DFT results

formula  space group  system  method  remark  result  measured
Co5Mo3  R32  -  LDA  -  volume 11.8 Å³ per atom  -
zinc titanium bromide (ZnTiBr6)  R-3  -  HSE06  -  computed band gap 1.98 eV  -
delta-dinickel silicide  -  +1.5% biaxial strain in the (001) plane  PBEsol  -  longest distance from Si to its first shell of neighbours 2.722 Å; strain normal to the (001) plane -1.299 %  -
intermetallic PdAuBi8  C222  -1.5% uniaxial strain along [010]  PBEsol  -  longest distance from Bi to its first shell of neighbours 3.608 Å; mean transverse strain 0.490 %  -
titanium tin tantalum sulfide (TiSnTaS6)  -  freestanding sheet  WC  -  density of states within about 0.2 eV of the Fermi level 0.200 states/eV per atom  -
demicheleite-(Cl) (bismuth sulfide chloride)  -  +4.5% uniaxial strain along [001]  PBE+D3(BJ)  -  computed smallest direct gap 1.987 eV  unstrained BiSCl (Pnma): band gap 1.9 eV (powder)
lutetium titanium oxide (Lu4Ti3O12)  R-3  -  PBE0  -  computed band gap 5.00 eV  -
SrMgHfPbO6  Pmm2  -  PBEsol  doubtful  hole mass (harmonic mean over directions) 1.957 m_e  -
tantalum niobium carbide (Ta3NbC4)  Cmmm  +3% biaxial strain in the (001) plane  PBEsol  -  volume 11.4 Å³ per atom  -
VSSe  P63mc  -  PBE+D3(BJ)  -  density of states within about 0.2 eV of the Fermi level 0.771 states/eV per atom  -
Ga2Al2SiO8  Cm  +1.5% biaxial strain in the (001) plane  r²SCAN  -  hole mass (harmonic mean over directions) 3.535 m_e; energy relative to the unstrained cell 5.195 meV/atom; mean in-plane stress, positive in tension 5.763 GPa  -
rock-salt AgBr  Fm-3m  started as rocksalt  PBEsol  -  computed band gap 0.50 eV  band gap 2.69 eV (single crystal, indirect)
TaNb5As2P4  Imm2  +1% biaxial strain in the (001) plane  PBE  -  computed band gap 0.00 eV  -
intermetallic WNbCo6  P4/mmm  -  PET-OMat-S (machine-learned potential)  -  lowest optical phonon at the zone centre (negative if imaginary) 135.4 cm⁻¹  -
hafnium titanate  C2/m  +3% biaxial strain in the (001) plane  PBEsol  -  lattice constant a 13.02 Å; lattice constant b 3.979 Å; lattice constant c 6.650 Å; density 5.872 g/cm³; mean distance to the nearest neighbour 1.928 Å; shortest distance from Ti to its first shell of neighbours 1.741 Å  unstrained HfTiO4 (Pbcn): density 7.21 g/cm³
intermetallic PtCuAl  F-43m  -  PBEsol  -  lattice constant a 5.684 Å; density 10.33 g/cm³; mean distance to the nearest neighbour 2.461 Å  -
nickel monoaluminide  P-3m1  on the lattice of TiAl  PBEsol  -  resistivity times mean free path, ρλ (in the basal plane) 10.54 10⁻¹⁶ Ω m²; resistivity times mean free path, ρλ (along c) 9.180 10⁻¹⁶ Ω m²  -
Ga4PAsSb2  P3m1  -  PBEsol  -  bulk modulus 60 GPa  -
anhydrite (CaSO4)  Cmcm  -1.6% biaxial strain in the (001) plane  PBEsol  -  lowest optical phonon at the zone centre (negative if imaginary) 62.12 cm⁻¹; mean electronic relative permittivity 2.774; long-wavelength refractive index (mean over directions) 1.666  unstrained CaSO4 (anhydrite, Cmcm): electronic permittivity 2.5 (polycrystal, optical frequencies), refractive index 1.569 (at 589 nm)
WSeTe  -  freestanding sheet, +1% biaxial strain in its plane  Stillinger-Weber (force field)  without LO-TO splitting  highest zone-center phonon frequency 343 cm⁻¹  -
Al2GaSbAs2  Immm  at 2 GPa  PBEsol  -  volume 19.5 Å³ per atom  -
Ba2LaTaO6  R-3  +1.5% biaxial strain in the (0001) plane  PBE  -  lattice constant a 6.279 Å; lattice constant c 14.69 Å; density 6.857 g/cm³; mean distance to the nearest neighbour 2.213 Å; shortest distance from Ta to its first shell of neighbours 2.026 Å; longest distance from Ta to its first shell of neighbours 2.026 Å  -
wurtzite gallium(III) phosphide  -  -  LDA  -  transverse speed of sound in a polycrystal 3.540 km/s; elastic Debye temperature 431.2 K  GaP (F-43m): transverse speed of sound 3.75 km/s; GaP (cubic, F-43m): Debye temperature 445 K (300 K)
Y6SiC2Pb  P4/mmm  -  revPBE  doubtful: it includes the strain energy of another functional's geometry  formation energy -0.54 eV per atom  -